1. tetragonal ThSbTe [P4/nmm, #129], +1% (100) biaxial strain: r²SCAN volume 30.6 Å³/atom
2. orthorhombic In8P7As [Fmm2, #42], +2% (001) biaxial strain: PBEsol calculated smallest direct gap 0.213 eV
3. tetragonal In2AsSb [P-4m2, #115]: PET-MAD-S 1.6 (machine-learned potential) (remark: without LO-TO splitting) highest zone-center phonon 198 cm-1
4. monoclinic Zn5MgO6 [Cm, #8]: LDA hole mass (harmonic mean over directions) 0.571 m_e
5. orthorhombic Si2CGe [Pmn21, #31]: vdW-DF-cx density of states within about 0.2 eV of the Fermi level 0.125 states/eV per atom
6. hexagonal silver gallium oxide [P63/mmc, #194], using the AgAlO2 cell parameters: PBEsol (remark: without LO-TO splitting) highest zone-center phonon 760 cm-1 [observed: unstrained AgGaO2 (3-layer polytype, R-3m): highest zone-centre phonon = 674 cm⁻¹ (powder, Raman)]
7. rhombohedral lead metaantimonate [R3, #146]: r2SCAN+rVV10 (remark: without LO-TO splitting) highest zone-center phonon 724 cm-1
8. orthorhombic NbCoO4 [Cmmm, #65]: PBEsol formation energy -1.99 eV/atom
9. monoclinic AlGa2InP4 [Cm, #8], +2% (010) biaxial strain: PBE longest distance from P to its first shell of neighbours 2.597 Å, strain normal to the (010) plane -1.033 %
10. tetragonal Mg2GeZnO4 [P4mm, #99]: SevenNet-l3i5 (machine-learned potential) shear modulus (Hill average) 19.67 GPa, Young's modulus (Hill average) 50.79 GPa, elastic constant C11 202.5 GPa, elastic constant C12 38.22 GPa, elastic constant C13 8.57 GPa, elastic constant C33 22.75 GPa
11. cubic potassium cadmium trichloride [Pm-3m, #221]: vdW-DF-cx formation energy -1.80 eV/atom [observed: KCdCl3 (Pnma): formation enthalpy = -844.7 kJ/mol (298 K, quoted from Glushko's handbook)]
12. orthorhombic bismuth phosphate [Cmcm, #63]: PBEsol electron effective mass 0.53 m_e
13. Mg4SnO5 [R-3m]: r²SCAN (remark: doubtful: it includes the strain energy of another functional's geometry) formation energy -2.44 eV/atom
14. tetragonal CaMnAsBi [I4/mmm, #139]: HSE03 (remark: doubtful: the step to a band edge, which was taken from another method's bands, may not hold here) calculated smallest direct gap 0.189 eV
15. tetragonal PbZnMn6C2 [P4/mmm, #123], using the Mn6ZnGaC2 cell parameters: PBEsol mean distance to the nearest neighbour 2.039 Å, mean distance from the Pb site to its 12 nearest neighbours 2.719 Å
16. Cu3Sn [Pmmn], +1.6% biaxial strain in the (001) plane, other dimensions held: PBE calculated band gap 0.00 eV [observed: unstrained Cu3Sn (phase not stated): band gap = 0 eV (a metal, no gap)]